compound  space group  system  observed  theory  remark  result
BiSbTe3  P2_1/m, #11  nanosheet, thickness of 2 layers  -  LDA  -  ionisation energy 5.1 eV
RbPb2PBr2  P-6m2, #187  sulfur substituting for phosphorus, 1 out of 4  -  r²SCAN  doubtful  total spin magnetic moment of the cell 0.225 μB; largest local magnetic moment (spin contribution) 0.011 μB
CsCl-type GdZn  -  -  -  SevenNet-l3i5 (machine-learned potential)  -  formation energy -0.4 eV/atom
Ti2TaNbC4  R3m  neutral Ti-on-Nb antisite, 32-atom cell  -  rev-vdW-DF2  -  average DOS within approximately ±0.4 eV of the Fermi level 0.292 states/eV per atom
MoS2  -  Cl substituting for S in a sheet, 4.17% Cl  -  LDA  doubtful  work function Φ 4.5 eV
wurtzite InN  P6_3mc, #186  neutral indium vacancy, supercell size: 36 atoms, chemical potential limit: In-rich  -  PBE  -  E_form 6.0 eV
CoFe  -  (110) slab, thickness ≈ 12 Å  -  r²SCAN  -  electronic DOS g(EF) 0.378 states/eV per atom; spin polarization near the Fermi level -39.00 %; largest local magnetic moment (spin contribution) 3.155 μB
monoclinic KO3Cl  -  fluorine substituting for chlorine, 1 out of 8  -  SevenNet-l3i5 (machine-learned potential)  -  substitutional energy 2.8 eV
In2GaAlN4  I-4  Ti substituting for In (site 2 of 2), 1 in 8  -  PBEsol  doubtful  total spin magnetic moment of the cell 0.182 μB; largest local magnetic moment (spin contribution) 0.149 μB
Co  Fm-3m  -  Co (P63/mmc): plasma energy = 3.97 eV (Drude fit by eye to infrared optical constants), product of resistivity and mean free path = 12.2 10⁻¹⁶ Ω m² (film, by Fuchs' model, Fuchs-Sondheimer fit of resistivity against thickness); Co (cubic close-packed (fcc), nanocrystalline, Fm-3m): ordered moment = 1.8 μB (film, 21.6 nm, for Co, 300 K, SQUID magnetometry)  optB88-vdW  -  average DOS within approximately ±0.4 eV of the Fermi level 1.196 states/eV per atom; spin polarization near the Fermi level -59.16 %; largest local magnetic moment (spin contribution) 1.608 μB; Drude ħω_p (rms average over x, y and z) 7.441 eV; direction-averaged resistivity scaling figure of merit (ρ0λ) 4.471 10⁻¹⁶ Ω m²
zinc-blende Si0.5Ge0.5  -  (110)-oriented surface, H-terminated 21.8 Å slab  -  PBE  -  E_surf with the bulk solid and H2 molecules as reference states 0.273 J/m²
BiSb3SeTe5  -  neutral tellurium vacancy (site 2 of 5) in a sheet, 20 atoms/cell  -  PBE  doubtful  EA 4.3 eV
ScBiO2Se  Cmcm, #63  -  -  AM05  doubtful: it includes the strain energy of another functional's geometry  mixing energy relative to Bi2O2Se and Sc2O2Se in the I4/mmm structure 37.70 meV per atom
ordered HfS0.75Te0.75Se0.5  -  nanosheet  -  r²SCAN  doubtful: it includes the strain energy of another functional's geometry  mixing energy relative to isostructural Hf4S3Se5 and Hf4S3Te5 sheets 3.976 meV per atom
ordered W0.25Mo0.75S2  Pmm2, #25  antimony substituting for sulfur (site 4 of 4), 1 out of 16  -  rev-vdW-DF2  -  a-axis length 3.178 angstrom; unit cell dimension b 12.60 angstrom; lattice constant c 5.505 angstrom; average nearest-neighbor distance at the 3-coordinate dopant site 2.783 angstrom; ΔV/V (per-atom volumes) 2.731 %
YAlO3  -  (11-20) slab, ca. 11 Å thick, outermost oxygen exchanged for selenium  -  HSE06@PBE  -  EA 3.8 eV
ordered TiPtGe0.5Si0.5  R3m, #160  neutral platinum vacancy (next to 3 Ge, 1 Si and 4 Ti), 24 atoms per supercell, pure elements as reference  -  SevenNet-0 (machine-learned potential)  -  E_form 2.3 eV
Zr2Ag  I4/mmm, #139  -  -  PBEsol  -  average DOS within approximately ±0.2 eV of the Fermi level 0.626 states/eV per atom; mean Fermi velocity ⟨vF⟩ 4.164 10⁵ m/s
WSSe  Pm, #6  -  -  r²SCAN+rVV10  -  a-axis length 5.604 angstrom; unit cell dimension b 3.238 angstrom; lattice constant c 12.87 angstrom; mass per unit volume 8.386 g/cm3; average distance from each atom to its closest neighbor 2.449 angstrom; angle β between the conventional lattice vectors a and c 90.00 degrees
chalcopyrite CuTlSe2  -  (110)-oriented surface, d_slab = 8.3 Å  -  WC  -  EA 4.8 eV
ordered ZnTe0.5Se0.25S0.25  P-42m, #111  -  -  PBEsol  -  mass per unit volume 5.378 g/cm3; average distance from each atom to its closest neighbor 2.443 angstrom; a-axis length 5.797 angstrom; lattice constant c 5.769 angstrom; mean separation ⟨d⟩ between selenium and its 4 closest neighbors 2.475 angstrom; mean separation ⟨d⟩ between tellurium and its 4 closest neighbors 2.593 angstrom
chalcopyrite BeSiAs2  I-42d, #122  (110)-oriented surface, d_slab = 7.5 Å  -  HSE06@PBE  -  calculated minimum vertical band gap 1.697 eV
HfSn2Se6  C2/m, #12  -  -  PBE+D3(BJ)  -  atomic volume 25 Å³/atom
CaFe2PAs  I4mm, #107  (100)-oriented surface, d_slab = 5.8 Å  -  PBE  doubtful  work function Φ 4.1 eV